[DFT-r2SCAN] PbLaBiZrO6 (R3): formation energy = -2.60 eV/atom
[DFT-PBEsol] CsBrI6 (R-3m): median energy of the optical transitions = 2.487 eV
[DFT-r2SCAN] CsAlCl2Br2 (R3m): calculated band gap = 1.29 eV
[TM] TiRh₂Al₅ (Cm, monoclinic): density of states within about 0.2 eV of the Fermi level = 0.519 states/eV per atom
[r2SCAN+SOC] MgLu2B6 (P63/mmc) (remark: doubtful: it includes the strain energy of another functional's geometry): energy relative to the P6/mmm order with 67% unlike pairs = 20.37 meV/atom
[PET-OMAD-S (machine-learned potential)] Pt₃AgIn₂ (P4/mmm, tetragonal): volume = 16.8 Å³/atom
[rVV10] C₁₀H₂CuF₁₂O₄ (P1̄, triclinic) (remark: without LO-TO splitting): highest zone-center phonon = 3186 cm-1
[DFT-PBEsol] 3R-InAgO₂: volume = 14.7 Å³/atom [experiment: volume 14.63 Å³/atom (diffraction)]
[PBEsol+SOC] MnPd (P4/mmm, tetragonal), at 6 gigapascals (remark: not the ground state): magnetic moment = 2.14 μB/atom
[DFT-r2SCAN] 9R-zinc(II) sulfide: elastic constant C33 = 149.8 GPa, elastic constant C44 = 30.08 GPa, Poisson's ratio (Hill average) = 0.304, longitudinal speed of sound in a polycrystal = 5.514 km/s, transverse speed of sound in a polycrystal = 2.928 km/s, elastic Debye temperature = 361.4 K [experiment: ZnS (F-43m): Poisson's ratio 0.318 (isotropic average of measured elastic constants), transverse speed of sound 2.776 km/s (295 K, Voigt-Reuss-Hill average of measured elastic constants); ZnS (phase not stated): longitudinal speed of sound 5.51 km/s; ZnS (zincblende, F-43m): Debye temperature 315 K]
[SG4] Ca8Cu (Fm-3m): lowest optical phonon at the zone centre (negative if imaginary) = 66.56 cm⁻¹
[r2SCAN+SOC] La₁₂Zn₃Al (P4/mmm, tetragonal): density of states within about 0.4 eV of the Fermi level = 1.196 states/eV per atom